Computed values

Compound & Space group & Case & Theory & Remark & Result & experimental value \\
\hline
Sr3MoO6 & C2/m & uniaxial [010] strain of -2.25%, laterally clamped & HSE & - & computed minimum direct band gap 3.917 eV; strain energy E_s 4.629 meV per atom; σ_uniaxial (tensile > 0) -4.226 GPa & - \\
C2N2S3 & Pnma & at a pressure of 8 GPa & optPBE-vdW & - & computed minimum direct band gap 2.094 eV & - \\
MgZnHg4Te6 & Cm & - & r²SCANh & - & computed minimum direct band gap 0.808 eV & - \\
Sn2SeTe & Pmn21 & - & evGW0@PBEsol & - & computed minimum direct band gap 0.993 eV & - \\
Ba2ScTaO6 & P4/mmm & - & r²SCAN & - & computed minimum direct band gap 1.616 eV & Ba2ScTaO6 (Fm-3m): band gap 4.66 eV (powder, diffuse reflectance) \\
PbSiP2 & I-42d & - & HSE & - & computed minimum direct band gap 0.800 eV & - \\
AlAsSe & P21/m & - & DFT-LDA & - & computed minimum direct band gap 0.755 eV & - \\
CaAl2P2 & R-3m & - & HSE & - & computed minimum direct band gap 2.395 eV & - \\
C5H12O4 & I-4 & at 2 GPa & rVV10 & - & computed minimum direct band gap 5.102 eV & - \\
foordite (tin niobate) & - & - & r²SCAN & - & computed minimum direct band gap 2.049 eV & - \\
WMo3S2Te6 & Imm2 & under biaxial strain of +1% in the (010) plane & rev-vdW-DF2 & - & computed minimum direct band gap 0.560 eV & - \\
Al4S2Se3Te & Pm & - & DFT-LDA & doubtful: the gap is so narrow that the bands may be crossed or inverted & computed minimum direct band gap 0.523 eV & - \\
ScHfNO2 & I212121 & under biaxial strain of +2% in the (001) plane & DFT-LDA & - & computed minimum direct band gap 2.286 eV & - \\
Ca2Ag2ZrSe4S & Cm & - & r²SCAN & - & computed minimum direct band gap 0.679 eV & - \\
SiBiSe3 & R-3 & - & r²SCAN+D3(BJ) & - & computed minimum direct band gap 1.063 eV & - \\
P8Se11S & P1 & - & r²SCANh & - & computed minimum direct band gap 2.699 eV & - \\
C5H10N2O2 & C2/c & - & GGA-PBEsol & - & computed minimum direct band gap 5.258 eV & - \\
Sc2SbPO6 & R3m & - & r²SCAN & - & computed minimum direct band gap 3.613 eV & - \\
Ge2BiSbS6 & Cm & - & HSE & - & computed minimum direct band gap 1.193 eV & - \\
Ba3ZnP2O & P4/mmm & at a pressure of 1.5 GPa & HSE & - & computed minimum direct band gap 1.167 eV; harmonic mean of the directional hole effective masses 0.358 m₀ & - \\
CaF2 (calcium fluoride) & P63/mmc & - & HSE & - & computed minimum direct band gap 8.176 eV & CaF2 (Fm-3m): smallest direct gap 12.1 eV (far-UV reflectance) \\
YScSe2O6F2 & Pm & under biaxial strain of +1.6% in the (010) plane & HSE & - & computed minimum direct band gap 5.366 eV & - \\
MgTa2O6 (magnesium tantalate) & P42/mnm & - & vdW-DF3-opt1 & - & computed minimum direct band gap 3.005 eV & optical gap 4.28 eV (at an unstated temperature, from the absorption edge in transmission, on a single crystal) \\
RbCd2Zn2As3 & P-4m2 & at the lattice parameters of RbMg2Zn2As3 & AM05 & - & computed minimum direct band gap 0.447 eV & - \\
SrLaPSe & R3m & - & HSE & - & computed minimum direct band gap 1.883 eV; harmonic mean of the directional hole effective masses 0.618 m₀ & - \\
YAlCu2O2Se2 & P4mm & - & HSE & doubtful & computed minimum direct band gap 0.868 eV & - \\
PbZrO3 (lead zirconate) & Amm2 & [001] axis strained uniaxially by +1.5% & r²SCAN & - & computed minimum direct band gap 3.405 eV & - \\
C5H10N2O7P2 & P-1 & - & HSE06+D3 & - & computed minimum direct band gap 6.270 eV & - \\
Pb7SnS6Se2 & C2/m & under biaxial strain of -1% in the (100) plane & GW (G0W0@r²SCAN) & - & computed minimum direct band gap 0.463 eV & - \\
bixbyite indium oxide & - & - & HSE & - & computed minimum direct band gap 2.572 eV & band gap 2.9 eV (bixbyite, direct) \\
CaMoS4 & I41/a & - & GGA-PBEsol & - & computed minimum direct band gap 0.459 eV & - \\
Si5Ge6C & P3m1 & +1.5% uniaxial strain along [0001], other dimensions held & SOGGA11-X & doubtful & computed minimum direct band gap 1.023 eV & - \\